We ran mBJ on SiC [P3m1] and found that its calculated widest band gap in the vicinity of the Fermi level is 2.712 eV and its calculated HOMO-LUMO energy gap ΔE_HL is 2.712 eV. In the lab, SiC (4H, P63mc) shows a band gap of 3.23 eV (indirect).
We ran HSE on Te at the Ta position in M-TaYO4 [C2/c] (on 1 of 4 sublattice sites) (remark: doubtful) and found that its calculated widest band gap in the vicinity of the Fermi level is 2.263 eV. Measurements on undoped TaYO4 (C2/c) find a band gap of 5.0 eV (transmittance).
When Bi substituting for As (site 2 of 3) in Ga4Al2PAs5 [R3] (1 in 20) is calculated with HISS+SOC, the calculated widest band gap in the vicinity of the Fermi level is 1.763 eV and the calculated HOMO-LUMO energy gap ΔE_HL is 1.763 eV.
When a neutral S-site vacancy (next to 4 Zn) in Zn2MgS3 [I-4m2] (30-site supercell) is calculated with HSE06@PBE, the calculated widest band gap in the vicinity of the Fermi level is 3.058 eV and the calculated HOMO-LUMO energy gap ΔE_HL is 3.058 eV.
When stannite ZnCu2SiTe4 is calculated with HSE, the calculated widest band gap in the vicinity of the Fermi level is 1.039 eV and the calculated HOMO-LUMO energy gap ΔE_HL is 1.039 eV. Experimentally, ZnCu2SiTe4 (I-42m) has a band gap of 1.47 eV (stannite, 300 K, direct).
We ran HSE on a neutral Li antisite on the Ge site in PdLuLiGe [F-43m] (32-site supercell) and found that its calculated widest band gap in the vicinity of the Fermi level is 0.386 eV and its calculated HOMO-LUMO energy gap ΔE_HL is 0.000 eV.
We ran HISS on a neutral Se antisite on the Te site in a sheet of ordered ZrSe1.5Te0.5 (36-site supercell) and found that its calculated widest band gap in the vicinity of the Fermi level is 1.030 eV and its calculated HOMO-LUMO energy gap ΔE_HL is 1.030 eV.
When As substituting for N in Y2CN2O2 [P-3m1] (1 in 18) is calculated with GGA-PBEsol, the calculated widest band gap in the vicinity of the Fermi level is 3.467 eV and the calculated HOMO-LUMO energy gap ΔE_HL is 3.467 eV.
We ran DD-r2SCANH on La substituting for Sr in SrGeOSe2 [P212121] (1 in 8) and found that its calculated widest band gap in the vicinity of the Fermi level is 1.732 eV, its calculated HOMO-LUMO energy gap ΔE_HL is 1.730 eV, its total spin magnetic moment of the cell is 1 μ_B and its maximum local spin moment is 0.217 μ_B. When undoped SrGeOSe2 (orthorhombic, P212121) is measured, the band gap is 3.16 eV.
We ran r²SCAN on Ga substituting for Si (site 2 of 2) in Sn3Si3N8 [C2] (1 in 6) and found that its calculated widest band gap in the vicinity of the Fermi level is 1.575 eV and its calculated HOMO-LUMO energy gap ΔE_HL is 0.000 eV.
When a neutral Se-site vacancy (site 1 of 3) in ordered Sn0.2Ge0.8Se0.6Te0.4 [Cm] (30-site supercell) is calculated with HSE, the calculated widest band gap in the vicinity of the Fermi level is 0.340 eV and the calculated HOMO-LUMO energy gap ΔE_HL is 0.023 eV.
We ran WC on Ag at the Cd position (next to 1 S and 3 Te) in ordered Mg0.5Cd0.5S0.5Te0.5 [R3m] (on 1 of 8 sublattice sites) (remark: doubtful: the moment doesn't fit the electron count, so bands are partly filled on this k-mesh) and found that its calculated widest band gap in the vicinity of the Fermi level is 0.303 eV and its calculated HOMO-LUMO energy gap ΔE_HL is 0.000 eV.